## monoclinic VYOSe₂ (C2/m)
DFT-PBEsol results
lattice constant a: 11.43 Å
lattice constant b: 3.655 Å
lattice constant c: 8.248 Å
density: 6.057 g/cm³
mean distance to the nearest neighbour: 2.302 Å
β of the conventional cell: 92.99 °

## Sn2PbSSeTe (I4mm)
DFT (r2SCAN) results
lattice constant a: 4.339 Å
lattice constant c: 18.69 Å
density: 6.449 g/cm³
mean distance to the nearest neighbour: 2.852 Å

## cubic KCsGeCl₆ (F4̄3m)
hybrid DFT (HSE06) results
lattice constant a: 10.24 Å
density: 2.829 g/cm³
mean distance to the nearest neighbour: 2.599 Å

## monoclinic OsCs₂O₂F₄ (C2/m), +2.4% uniaxial strain along [001]
DFT (r2SCAN) results
lattice constant a: 10.61 Å
lattice constant b: 6.333 Å
lattice constant c: 5.106 Å
density: 5.461 g/cm³
mean distance to the nearest neighbour: 2.155 Å
shortest distance from O to its first shell of neighbours: 1.737 Å

## wurtzite GaP (P6₃mc), -0.8% uniaxial strain along [11-20]
DFT (r2SCAN) results
lattice constant a: 3.839 Å
lattice constant c: 6.342 Å
density: 4.154 g/cm³
mean distance to the nearest neighbour: 2.350 Å
shortest distance from P to its first shell of neighbours: 2.350 Å
longest distance from P to its first shell of neighbours: 2.367 Å
expt.: GaP (P63mc): a = 3.839, c = 6.34 Å (nanostructure, powder X-ray diffraction); unstrained GaP (zincblende, F-43m): density 4.13 g/cm³ (300 K)

## La2Pt4ZnAg3 (C222), +1% biaxial strain in the (100) plane
DFT (r2SCAN) results
lattice constant a: 5.595 Å
lattice constant b: 12.97 Å
lattice constant c: 5.696 Å
density: 11.63 g/cm³
mean distance to the nearest neighbour: 2.766 Å
shortest distance from Zn to its first shell of neighbours: 2.662 Å

## cubic SnNi₄SiO₈ (F4̄3m), at 8 GPa
hybrid DFT (HSE06) results
lattice constant a: 8.203 Å
density: 6.132 g/cm³
mean distance to the nearest neighbour: 1.844 Å
shortest distance from Ni to its first shell of neighbours: 1.985 Å
longest distance from Ni to its first shell of neighbours: 2.110 Å
change in volume: -3.723 %

## cubic GaBa₃O (Pm3̄m)
DFT (r2SCAN) results
lattice constant a: 5.427 Å
density: 5.170 g/cm³
mean distance to the nearest neighbour: 2.938 Å
mean distance from Ba to its 2 nearest neighbours: 2.714 Å

## rhombohedral IrLa₂Ca (R3̄m)
DFT (r2SCAN) results
lattice constant a: 4.184 Å
lattice constant c: 30.16 Å
density: 5.557 g/cm³
mean distance to the nearest neighbour: 3.192 Å

## orthorhombic NiIr₂ (Immm)
DFT (r2SCAN) results
lattice constant a: 2.703 Å
lattice constant b: 3.686 Å
lattice constant c: 7.849 Å
density: 18.81 g/cm³
mean distance to the nearest neighbour: 2.605 Å

## CaO3 (Aea2)
hybrid DFT (HSE06) results
lattice constant a: 5.788 Å
lattice constant b: 6.052 Å
lattice constant c: 5.614 Å
density: 2.975 g/cm³
mean distance to the nearest neighbour: 1.670 Å

## tetragonal KLiSO₄ (I4̄)
DFT (r2SCAN) results
lattice constant a: 5.401 Å
lattice constant c: 7.560 Å
density: 2.140 g/cm³
mean distance to the nearest neighbour: 1.725 Å
expt.: KLiSO4 (P63): density 2.393 g/cm³ (293 K)

## monoclinic AuKCl₂ (C2/m)
DFT-PBEsol results
lattice constant a: 8.587 Å
lattice constant b: 4.957 Å
lattice constant c: 7.628 Å
density: 3.387 g/cm³
mean distance to the nearest neighbour: 2.474 Å
mean distance from Cl to its nearest neighbour: 2.253 Å

## monoclinic HfZn₂O₄ (C2/m), -0.5% biaxial strain in the (010) plane
hybrid DFT (HSE06) results
lattice constant a: 11.12 Å
lattice constant b: 3.269 Å
lattice constant c: 5.158 Å
density: 6.906 g/cm³
mean distance to the nearest neighbour: 1.944 Å
shortest distance from Zn to its first shell of neighbours: 1.890 Å

## Zr2VFe3 (R-3m), at 4 GPa
DFT (r2SCAN) results
remark: doubtful
lattice constant a: 5.045 Å
lattice constant c: 12.16 Å
density: 7.452 g/cm³
mean distance to the nearest neighbour: 2.639 Å
shortest distance from Fe to its first shell of neighbours: 2.495 Å
longest distance from Fe to its first shell of neighbours: 2.943 Å

## B2 GaCo
DFT (r2SCAN) results
lattice constant a: 2.844 Å
density: 9.287 g/cm³
mean distance to the nearest neighbour: 2.463 Å
shortest distance from Co to its first shell of neighbours: 2.463 Å
longest distance from Co to its first shell of neighbours: 2.463 Å
expt.: a = 2.88 Å (CsCl type)